Simulation summary

- (110)-oriented silicon terminated with one hydrogen per topmost surface atom, reaction Si-H* + GeH4 → Si-GeH3* + H2, supercell area 1.25 nm², p_gas = 10 Pa: transition-state theory on ωB97M-V//r2SCAN+rVV10 (remark: r2SCAN+rVV10 missed its lab check on sticking probabilities; an upper limit) log10 of the net rate per site in s⁻¹ at 150 °C, for this reaction in the absence of competing ones -29.2, log10 of the net rate per site in s⁻¹ at 250 °C, for this reaction in the absence of competing ones -23.2, log10 of the net rate per site in s⁻¹ at 350 °C, for this reaction in the absence of competing ones -19.0, log10 of the net rate per site in s⁻¹ at 450 °C, for this reaction in the absence of competing ones -16.0
- gas-phase dissociation i-C3F7OCH3⁻ (in loosely held pieces) → i-C3F7 + OCH3⁻, parent molecule: heptafluoroisopropyl methyl ether: ωB97M-V//ωB97X-D3(BJ) (remark: not checked against measurements) D(0 K) 3.09 eV
- ordered In0.125Al0.875N [Cm], P at the Al position, ordered-alloy cell, site 2a, N coordination number 4, mean interatomic distance to these N atoms 1.91 Å: DD-RSH-CAM d_min(P–N), q = +2 1.68 Å, Δr(P) from the lattice site, q = +2 0.01 Å, d_min(P–N), q = 0 1.77 Å, Δr(P) from the lattice site, q = 0 0.15 Å
- SrNi4Sn2 [I4/mcm]: r2SCAN length of lattice vector a 7.836 Å, cell parameter along the c axis 7.726 Å [expt.: a = 7.892, c = 7.748 Å (cell quoted from ICSD entry 418131)]
- gaseous Ru(EtCp)Et(CO)⁻, doublet, rearranged, anion of: carbonyl(ethyl)(ethylcyclopentadienyl)ruthenium: ωB97X-D3(BJ) closest Ru-C distance 1.808 Å
- Pb2ZrTiO6 [R3m], W at the Zr position: G₀W₀@r2SCAN + r2SCAN relaxation energies (remark: spin-orbit coupling matters here, and is left out; less sure for a partly filled d or f shell; a charge may not be stable; the host's gap is unsure; not converged with the cell's size; not checked against measurements) transition level ε(+1/+2) measured from the VBM 3.32 eV
- gadolinium and tantalum co-doped HfO2, monoclinic P21/c polymorph, 12.5% and 12.5% of cation sites respectively, fully relaxed Hf24Gd4Ta4O64 supercell, one special quasi-random structure: LDA (remark: not checked against measurements) total energy relative to the ferroelectric orthorhombic phase (Pca21) -25.9 meV per formula unit
- bare α-Al2O3(0001), ordered monolayer of the phosphonic acid C12H27O3P (R-PO(OH)2 → RPO3H* + H*, R = dodecyl, H* on a surface anion): r2SCAN+rVV10 on rev-vdW-DF2 geometries (remark: not checked against measurements; a small difference, which magnifies errors; at one density or more, protons moved, so the layer isn't quite the equation's product; at one density or more, includes a rearrangement of the surface) incremental reaction energy per added molecule (2.56 → 3.41 nm⁻², negative if exothermic) -2.7 eV, incremental reaction energy per added molecule (3.41 → 5.11 nm⁻², negative if exothermic) -4.4 eV
- otherwise clean AlN(10-10), reaction In(CH3)3(g) + NH2* → NH(In(CH3)2)* + CH4(g) (exchange with a surface group; the two bonds swap partners) at a surface Al atom, a neighbouring N bears H, 1.23 nm² cell: r2SCAN+rVV10 (remark: not checked against measurements; the reference surface relaxed to a lower form; the surface rearranged as it relaxed) activation energy with respect to the adsorbed reactant 1.77 eV, energy of the transition state above the separated reactants -0.69 eV
- amorphous InGaZnO4 of low density (4.75 g/cm³), O atom (bonded to 1 In, 1 Ga and 1 Zn; 3.53 Å from the defect) at an O vacancy holding one H (charge +1; as H on metal; the missing O was bonded to 1 In, 1 Ga and 1 Zn; nearest metals In at 2.0 Å, Zn at 2.0 Å, Ga at 3.4 Å, In at 3.6 Å and Zn at 4.1 Å): LAK on r2SCAN geometries (remark: such values missed their lab check; a learned potential made the glass) electric quadrupole coupling constant C_Q of the O-17 nucleus 4.92 MHz
- the gas-phase reaction Ir(mmp)3 → Ir(mmp)2 + mmp, mmp: 1-methoxy-2-methyl-2-propoxo: a collision-limit estimate on ωB97M-V//PBE0-D3(BJ) (remark: not checked against measurements) upper bound on log10(k∞/s⁻¹) at 200 °C -4.7, upper bound on log10(k∞/s⁻¹) at 300 °C 0.0, upper bound on log10(k∞/s⁻¹) at 400 °C 3.2
- aqueous-phase reaction between H2O2 and Ge(SiH3)4 forming H2O and Ge(SiH3)3(OSiH3), pure water as a continuum only, non-dissociated solutes at 1 mol/L: ωB97M-V/SMD//B3LYP-D4 (remark: checked against only a few measurements) reaction free energy at 25 °C -399.5 kJ/mol, electronic energy of reaction -412.7 kJ/mol